DFT results

TiCu₂Al [Fm3̄m], Zr-on-Ti substitution, 1 of 8 replaced by r²SCAN -> density of states N(E) averaged over approximately EF ± 0.4 eV 0.407 states/eV per atom
Sc₈CS₄ [R3̄m] by BEEF-vdW -> density of states N(E) averaged over approximately EF ± 0.4 eV 0.593 states/eV per atom
Ca₂PtPd₃Si₄ [P4̄m2], neutral Pt-on-Pd antisite (5-fold site), supercell size: 40 atoms by r²SCAN+SOC -> density of states N(E) averaged over approximately EF ± 0.4 eV 0.431 states/eV per atom
Hf₄In₂BN [P3̄m1], Al-on-B substitution, 1 of 4 replaced by GGA-PBEsol -> density of states N(E) averaged over approximately EF ± 0.4 eV 0.444 states/eV per atom
Hf₃Co₂Zn₃ [P31m], neutral Zn monovacancy, supercell size: 24 atoms by HSE -> density of states N(E) averaged over approximately EF ± 0.4 eV 0.477 states/eV per atom
TaNb₂CN₂ [P3m1] by GGA-PBEsol -> density of states N(E) averaged over approximately EF ± 0.4 eV 0.315 states/eV per atom
Sc₂PTe₂, Cl-on-Te substitution in a sheet, 12.5% Cl doping by r²SCAN -> density of states N(E) averaged over approximately EF ± 0.4 eV 0.393 states/eV per atom
Co₃Si [P6₃/mmc], Li-on-Si substitution, 25% Li doping by HSE (remark: doubtful: the cells may be in different spin or electronic states, so their differences needn't come from the stated change) -> density of states N(E) averaged over approximately EF ± 0.4 eV 0.260 states/eV per atom, cell spin magnetic moment 21.75 Bohr magnetons
Zr₅TiZn₄ [P4/mmm], neutral Zn monovacancy (site 1 of 2), supercell size: 40 atoms by vdW-DF3-opt1 -> density of states N(E) averaged over approximately EF ± 0.4 eV 0.938 states/eV per atom
Cs₂Fe₄Sb₃P [Amm2] by WC -> density of states N(E) averaged over approximately EF ± 0.4 eV 0.785 states/eV per atom, spin polarization near EF -48.32 %, highest spin magnetic moment among all atomic sites 1.036 Bohr magnetons
L12 Fe₃Ge by LDA -> density of states N(E) averaged over approximately EF ± 0.4 eV 1.030 states/eV per atom, spin polarization near EF -55.78 %, highest spin magnetic moment among all atomic sites 2.045 Bohr magnetons [measured: ordered moment = 2.2 μB (for Fe, magnetization and Mossbauer spectroscopy)]
YbCuPbSe₃ [Cmcm], Ag-on-Cu substitution, 1 of 6 replaced by HSE -> density of states N(E) averaged over approximately EF ± 0.4 eV 0.556 states/eV per atom